First-principles data

Al3BC3 (space group P63/mmc) by r2SCAN+rVV10 => calculated density 2.68 g/cm^3, E_hull (compound itself excluded from the hull) 6 meV/atom, energy of cohesion 6.02 eV/atom; vs measured: Al3BC3 (phase not stated): density 2.58 g/cm³ (ceramic)
HgInGaSe4 (space group I-4) by r2SCAN+rVV10 => net magnetic moment μ 0.00 μ_B/atom
Lu7Y8VO32 (space group Cm) by r²SCAN (remark: the magnetic order is undecided) => maximum atomic magnetic moment μ_max 1.60 Bohr magnetons, magnetization 0.04 T, lowest energy among non-FM spin configurations, referenced to FM 0.0 meV per magnetic atom
ZnNdCsTe3 (space group Cmcm), (010)-oriented surface by r²SCAN => surface energy γ 0.20 J/m²
RuTaB (space group Pmma), (311)-oriented surface by BEEF-vdW, on RPBE's structures => adsorption energy ΔE_ads of CO calculated with the BEEF-vdW functional -1.84 eV
ScS (space group P63/mmc) by GGA-PBEsol => formation energy from the elements -2.03 eV/atom; vs measured: ScS (Fm-3m): formation enthalpy -413 kJ/mol, or -2.14 eV/atom (powder, 298 K, mass-loss Knudsen effusion)
Sc2CS (space group P63/mmc) by r2SCAN+rVV10 => calculated density 3.65 g/cm^3, E_hull (compound itself excluded from the hull) 7 meV/atom, energy of cohesion 6.37 eV/atom
Zn2SiSe4 (space group I-42m) by r²SCAN => shallow-donor binding energy in the hydrogenic effective-mass approximation 41.8 meV, effective donor Bohr radius a_D 19.1 Å, static dielectric constant for point-charge screening 9.0
ZnLiPS4 (space group I-4) by r²SCAN => average volume per atom 21.3 Å^3/atom; vs measured: volume 20.96 Å³/atom (diffraction)
Au6Ca (space group C2/c), (010)-oriented surface by r²SCAN => surface energy γ 0.91 J/m²
TaSmO4 (space group P2/c) by r²SCAN (remark: 4f levels left out) => calculated VBM–CBM gap 4.53 eV; vs measured: TaSmO4 (monoclinic): optical gap 3.68 eV (diffuse reflectance)
Al7Cu16Zr6 (space group Fm-3m), (211)-oriented surface by r²SCAN => surface energy γ 2.10 J/m²
melilite-type MnBa2Ge2O7 by r²SCAN => particle elongation (Gibbs–Wulff construction) 1, degree of flatness of the equilibrium particle shape 1.27, fractional area of the dominant set of symmetry-equivalent faces on the Wulff polyhedron 39 %, mean surface energy of the equilibrium morphology 0.87 J/m², formation energy at a particle size of 5 nm -2.307 eV/atom, sphericity (Wulff construction) 0.95
sulvanite-type VCu3Te4 by a search for surface states (r2SCAN+rVV10) => calculated surface E_g with a semi-local functional 0.57 eV
NiTiMg (space group P4/nmm) by r²SCAN => net magnetic moment μ 0.00 μ_B/atom
NiCu2TeO6 (space group I212121) by r2SCAN+U => calculated density 6.24 g/cm^3, E_hull (compound itself excluded from the hull) 21 meV/atom